First-principles data

formula & space group & theory & bulk modulus [GPa] & lab value \\
\hline
In$_{2}$Te$_{2}$S & Imm2 & r2SCAN+rVV10 & 25 & - \\
α-phosphorus sesquisulfide & Pnma & r2SCAN+rVV10 & 11 & bulk modulus = 5.9 GPa (α, 298 K, isothermal) \\
Tc$_{2}$NbTi & Fm$\bar{3}$m & r2SCAN+rVV10 & 239 & - \\
GaVHf & Imma & r2SCAN+rVV10 & 125 & - \\
Ni$_{9}$Mn$_{2}$W & P4/mmm & r²SCAN & 208 & - \\
GaNi$_{3}$Sc$_{4}$ & R$\bar{3}$m & r²SCAN & 109 & - \\
ZnMg$_{2}$Sc & I4/mmm & r²SCAN & 55 & - \\
NbTa$_{2}$C$_{2}$ & R$\bar{3}$m & GGA-PBEsol & 281 & - \\
β-chromium phosphate & - & r2SCAN+U & 134 & - \\
Fe$_{5}$SiB$_{2}$ & I4/mcm & r²SCAN & 204 & - \\
MgTa$_{2}$O$_{6}$ (magnesium tantalate) & Pbcn & r²SCAN & 156 & MgTa2O6 (P42/mnm): bulk modulus = 205.8 GPa (powder, high-pressure synchrotron X-ray diffraction) \\
V$_{2}$MgCu$_{2}$O$_{8}$ & P$\bar{1}$ & r2SCAN+U & 63 & - \\
MgP$_{2}$ & P4$_{1}$2$_{1}$2 & r²SCAN & 58 & - \\
TiY$_{2}$N & Immm & r²SCAN & 76 & - \\
Bi2Zr2O7 & Fd-3m & r²SCAN & 166 & - \\
Eu$_{2}$H$_{3}$I & P$\bar{3}$m1 & r2SCAN+rVV10 & 41 & - \\
In$_{5}$Y$_{3}$S$_{12}$ & P2$_{1}$/m & r2SCAN+rVV10 & 68 & - \\
Ba$_{4}$SiAs$_{4}$ & P$\bar{4}$3n & r2SCAN+rVV10 & 42 & - \\
B27 hafnium monoboride & - & r2SCAN+rVV10 & 207 & - \\
V$_{3}$Ta$_{2}$Si$_{3}$ & I4cm & r²SCAN & 215 & - \\
NiAs-type SnCu & P6$_{3}$/mmc & r²SCAN & 90 & - \\
CuPtSbS2 & Pnma & r2SCAN+rVV10 & 97 & - \\
Pb$_{2}$Se$_{5}$ & P1 & r2SCAN+rVV10 & 30 & - \\
Sc$_{4}$LiSe$_{5}$ & I4/m & r²SCAN & 76 & - \\